DFT results

Formula & Symmetry & Case & Theory & Remark & Result & observed \\
\hline
SnGe$_{3}$Te$_{4}$ & Pm, no. 6 & neutral Ge-on-Te antisite defect (site 3 of 4), 32-atom host supercell & HSE06 & - & computed width of the largest electronic gap close to E$_{F}$ 0.330 eV; computed ε(lowest unoccupied) − ε(highest occupied) 0.000 eV & - \\
Sr3SiO5 & P4/ncc & - & M08-SO & - & computed width of the largest electronic gap close to E$_{F}$ 7.635 eV; computed ε(lowest unoccupied) − ε(highest occupied) 7.635 eV & - \\
germanium disulfide & I$\bar{4}$2d, no. 122 & substitutional Nb impurity at the Ge site, substitution level 1/10 & evGW@r2SCAN & doubtful & computed width of the largest electronic gap close to E$_{F}$ 1.930 eV & undoped GeS2 (phase not stated): band gap = 3.4 eV \\
Ga$_{2}$PAs & Pmc2$_{1}$, no. 26 & substitutional Al impurity at the Ga site (site 4 of 4), Al doping level: 12.5% & DD-RSH-CAM+SOC & - & computed width of the largest electronic gap close to E$_{F}$ 1.916 eV; computed ε(lowest unoccupied) − ε(highest occupied) 1.916 eV & undoped Ga2PAs (alloy, F-43m): band gap = 2.0 eV (300 K) \\
MgZn$_{2}$S$_{3}$ & P6$_{3}$mc, no. 186 & - & vdW-DF2 & - & computed width of the largest electronic gap close to E$_{F}$ 2.557 eV; computed ε(lowest unoccupied) − ε(highest occupied) 2.557 eV & - \\
SrZnSbF & P4/nmm, no. 129 & neutral O interstitial, 32-atom host supercell & HSE06 & - & computed width of the largest electronic gap close to E$_{F}$ 1.027 eV; computed ε(lowest unoccupied) − ε(highest occupied) 1.027 eV & - \\
HgZn$_{3}$S$_{4}$ & R3m, no. 160 & neutral S vacancy (site 4 of 8), 48-atom host supercell & B3LYP & - & computed width of the largest electronic gap close to E$_{F}$ 1.667 eV; computed ε(lowest unoccupied) − ε(highest occupied) 1.667 eV & - \\
TeSO4 & Cc & neutral O vacancy (site 4 of 4), 24-atom cell & TASK & - & computed width of the largest electronic gap close to E$_{F}$ 2.849 eV; computed ε(lowest unoccupied) − ε(highest occupied) 2.849 eV & - \\
Mg$_{3}$Cd$_{3}$Zn$_{2}$S$_{8}$ & P$\bar{4}$, no. 81 & neutral Zn vacancy (site 1 of 2), 32-atom host supercell & HSE06 & doubtful: the cell, or its vacuum, may be too small for this result & computed width of the largest electronic gap close to E$_{F}$ 2.143 eV; computed ε(lowest unoccupied) − ε(highest occupied) 0.373 eV & - \\
rutile titanium dioxide & - & - & DD-RSH-CAM & - & computed width of the largest electronic gap close to E$_{F}$ 4.180 eV; computed ε(lowest unoccupied) − ε(highest occupied) 4.180 eV & band gap = 3.0 eV (rutile, bulk) \\
CsMnF4 & P4/n & - & HISS & - & computed width of the largest electronic gap close to E$_{F}$ 5.256 eV; computed ε(lowest unoccupied) − ε(highest occupied) 5.256 eV; largest atomic spin magnetic moment 3.467 Bohr magnetons & ordered moment = 4 μB (for Mn, 2.2 K, neutron powder diffraction) \\
InGa$_{2}$AlAs$_{4}$ & Pmm2, no. 25 & - & r2SCAN+D3(BJ)-ATM & - & computed width of the largest electronic gap close to E$_{F}$ 0.922 eV; computed ε(lowest unoccupied) − ε(highest occupied) 0.922 eV & - \\